DFT results

revTPSS run on YBi2O4Cl (space group P4/mmm), uniaxial strain ε = +1.5% along [001] finished: V/N = 16.8 Å³ per atom; vs observed: unstrained YBi2O4Cl (P4/mmm): volume 16.46 Å³/atom (diffraction)